Calculated properties

CsK2OI (space group P4/mmm, tetragonal); TM; volume per atom: 33.3 Å³ per atom
PtRh (space group Pmmn); PET-OMAD-S (machine-learned potential); volume per atom: 14.2 Å³ per atom
Cu2MnZrSe4 (space group Fmm2, orthorhombic); HSE06; volume per atom: 24.2 Å³ per atom
InSbSSe2 (space group P3m1, trigonal); r²SCAN+D3(BJ); volume per atom: 25.3 Å³ per atom
MoCoRh5Pb (space group Pmmm, orthorhombic); HSEsol; volume per atom: 13.9 Å³ per atom
W3Ge2Si4 (space group C222, orthorhombic); HSE06; volume per atom: 13.8 Å³ per atom
GeSi3 (space group I-42d); GFN1-xTB (tight binding); volume per atom: 22.6 Å³ per atom
Cd8S3SeTe4 (space group P3m1); r2SCAN; volume per atom: 30.6 Å³ per atom
Cs2MgPbSe4 (space group I-42m, tetragonal); r2SCAN; volume per atom: 34.1 Å³ per atom
SrMg2H6 (space group P-31m); PBEsol; volume per atom: 12.8 Å³ per atom
YScCu (space group P4/nmm, tetragonal); r2SCAN; volume per atom: 22.7 Å³ per atom
vacancy-ordered double perovskite cesium hexachloroplatinate (space group Fm-3m, cubic), pressure: 4 GPa; TPSS; volume per atom: 25.9 Å³ per atom [measured: Cs2PtCl6 (Fm-3m) at ambient pressure: volume 29.41 Å³/atom (diffraction)]
V2Pd3 (space group I4/mmm, tetragonal); PET-OMat-S (machine-learned potential); volume per atom: 14.4 Å³ per atom
Ag5Pb (space group R32, rhombohedral); EAM (force field); volume per atom: 19.3 Å³ per atom
Al3GaN2As2 (space group Cmm2, orthorhombic); r2SCAN; volume per atom: 15.8 Å³ per atom
wurtzite ZnTe (space group P63mc), -0.75% uniaxial strain along [11-20]; PET-OMat-S (machine-learned potential); volume per atom: 29.5 Å³ per atom [measured: unstrained ZnTe (P63mc): volume 27.59 Å³/atom (diffraction)]